[PBE] AuPd, thin film exposing the (110) face, ~10 Å thick ({100} of the parent cubic lattice) (remark: doubtful): density of states within about 0.2 eV of the Fermi energy = 0.839 states/eV per atom
[r2SCAN] ZrO2 in Ccce, neutral Zr vacancy (V_Zr), 24-atom supercell at +2% equibiaxial strain parallel to (110), Zr-rich growth conditions (remark: doubtful: it includes the strain energy of another functional's geometry): defect formation enthalpy ΔHf = 17.02 eV
[RPBE] ordered Ga0.5Al0.5P in R3m, (11-20)-oriented surface, 5.8-Å-thick slab (remark: doubtful: it includes the strain energy of another functional's geometry): γ_surf = 0.80 J/m2
[r2SCAN] YbTe in Fm-3m, (001) surface, 9.3 Å film (remark: doubtful): theoretical band gap = 0.00 eV [experiment: bulk YbTe (Fm-3m): band gap = 2.0 eV]
[PBE+D3(BJ)] ZnSn3O4 in Amm2: mean atomic volume = 17.4 Å³/atom
[HSE06] monoclinic WO3 in P21/c, neutral O vacancy (site 2 of 6), 32-atom cell (remark: doubtful): net spin magnetization integrated over the cell = 0.249 Bohr magnetons, maximum local spin moment = 0.139 Bohr magnetons
[r2SCAN] PtPd2Fe in Fmmm: magnetic moment = 1.06 μB per atom
[PBE] Hg2SeTe in P3m1, (11-20) surface, 6.9 Å film (remark: doubtful: the cell's symmetry or starting geometry may have kept it from a lower structure): γ_surf = 0.08 J/m2
[PET-OMat-S (machine-learned potential)] B1 PbS: mean atomic volume = 27.0 Å³/atom [experiment: volume = 25.86 Å³/atom (120 K, diffraction)]
[HSE06@PBE] ε-MoO3, 2D slab, number of layers: 2: E_vac − E_VBM = 9.58 eV [experiment: MoO3 (Pnma): ionisation energy = 9.5 eV]
[PBEsol] GaNb4Se8 in F-43m, (001) surface, 15.5 Å film: mean distance to the closest neighbouring atom = 2.483 Å, slab thickness d between the centres of the outermost atoms = 13.37 Å, shortest interatomic contact = 2.438 Å
[PBEsol] BiK2SbF12 in Cmmm (remark: doubtful): hole effective mass (harmonic mean over directions) = 6.478 m0